With r2SCAN, we obtain for Ba3Ir4In4 [I-43m, No. 217] an average volume per atom of 25.9 A^3/atom. Calculations on trifluorochlorosilane [Cmc2_1, No. 36] with r²SCAN+D4 yield an average volume per atom of 20.0 A^3/atom. Calculations on SrCa5Sn3 [P3m1, No. 156] with PBE yield an average volume per atom of 37.3 A^3/atom. With r2SCAN, we obtain for CaMg2Sb2 [P-3m1, No. 164] an average volume per atom of 28.5 A^3/atom. In experiments on it, the volume is 28.51 Å³/atom (diffraction). With r2SCAN, we obtain for KRu2Ge2 [Fddd, No. 70] an average volume per atom of 21.1 A^3/atom. With r2SCAN, we obtain for EuMg2Bi2 [P-3m1] an average volume per atom of 31.3 A^3/atom. Measurements on it find a volume of 30.90 Å³/atom (173 K, diffraction). Calculations on osmium(IV) oxide [P2_1/c, No. 14] with PBEsol yield an average volume per atom of 10.4 A^3/atom. As measured, OsO2 (P42/mnm) has a volume of 10.75 Å³/atom (diffraction). With r2SCAN, we obtain for Ce4AuN4Br3 [P4mm, No. 99] an average volume per atom of 20.3 A^3/atom. With r2SCAN, we obtain for Zr3ON3I [Cmcm, No. 63] an average volume per atom of 15.8 A^3/atom. With PBE, we obtain for YCo2B6 [Pmma, No. 51] an average volume per atom of 9.0 A^3/atom. With r2SCAN, we obtain for LaRh4In4 [P4/nmm] an average volume per atom of 19.5 A^3/atom. Calculations on V3ReB4 [Pmm2, No. 25] with PBE yield an average volume per atom of 9.3 A^3/atom. Calculations on fresnoite-type Cs2V3O8 with r²SCAN+U yield an average volume per atom of 18.6 A^3/atom. When it is measured, the volume is 18.47 Å³/atom (294 K, diffraction). Calculations on CsHgSb [P63/mmc] with HSEsol yield an average volume per atom of 39.2 A^3/atom. With r²SCAN+rVV10, we obtain for CsNaS [P4/nmm] an average volume per atom of 29.5 A^3/atom. Experimentally, it has a volume of 30.43 Å³/atom (diffraction). With r²SCAN+U, we obtain for Tl2Mn(H2P2O7)2·2H2O [P-1] an average volume per atom of 12.3 A^3/atom.